Q: What does PET-OMat-S (machine-learned potential) give for monoclinic sodium manganese dioxide (remark: not the ground state)?
A: The mean atomic volume is 11.3 Å³ per atom.
When NaMnO2 (C2/m) is measured, the volume is 10.70 Å³/atom (diffraction).

Task: estimate the PBEsol result for fluorite-type platinum dialuminide (-1% biaxial strain in the (001) plane).
Answer: density of states within about 0.2 eV of the Fermi energy 0.391 states/eV per atom, mean magnitude of the group velocity on the Fermi surface 9.854 10⁵ m/s, E(ε) − E(0) 1.584 meV per atom and average in-plane normal stress (+ tensile, − compressive) -1.443 GPa

Q: What does PBE give for HfRu2IrO8 [C2/m, #12] (+1.2% uniaxial strain along [100])?
A: The a-axis lattice constant is 9.386 Å, the b lattice parameter is 6.270 Å, the cell length c is 4.623 Å, the D_calc is 8.556 g/cm^3, the nearest-neighbor distance averaged over all atoms is 1.990 Å and the distance from iridium to the closest atom in its first coordination shell is 2.012 Å.

Task: estimate the PET-OMat-S (machine-learned potential) result for ordered In0.5Sc0.25Al0.25N [Pm, #6].
Answer: formation energy -0.68 eV/atom

Task: estimate the MEAM (force field) result for Ti4C3 [R3m, #160] (+1% uniaxial strain along [0001]) (remark: doubtful: it relaxed to a cell whose proportions differ from the given one's by over 8%).
Answer: mean atomic volume 12.1 Å³ per atom

Q: What does r²SCAN give for Co2Cu3Al5 [P4/mmm]?
A: The formation energy is -0.35 eV/atom.

Task: estimate the GW (G₀W₀@PBE) result for Ga3AlAs4 [P-4m2].
Answer: calculated bandgap energy 1.22 eV
When Ga0.75Al0.25As (alloy, F-43m) is measured, the band gap is 1.81 eV (film, 300 K, direct, reflectivity).

Task: estimate the PBEsol result for Cs2HgS2 [Pbam] (+2.4% biaxial strain in the (010) plane).
Answer: mean atomic volume 37.1 Å³ per atom

Task: estimate the PBE+D3(BJ) result for VSn4S9Se [P3m1, #156] (+1.2% biaxial strain in the (0001) plane).
Answer: calculated bandgap energy 0.00 eV

Task: estimate the PBEsol result for ordered Sc0.8In0.2N [I4/mmm, #139] (+1.5% biaxial strain in the (001) plane, other dimensions held) (remark: doubtful: the gap is so narrow that the bands may be inverted).
Answer: me* 0.25 m0

Q: What does PBE+D3(BJ) give for ordered AuCl0.5I0.5 [P4mm, #99] (remark: without LO-TO splitting)?
A: The highest-frequency Γ mode without LO–TO splitting is 180 cm^-1.

Task: estimate the SCAN result for ScPb2PS6 [Fm-3m] (remark: doubtful: it includes the strain energy of another functional's geometry).
Answer: formation energy -0.49 eV/atom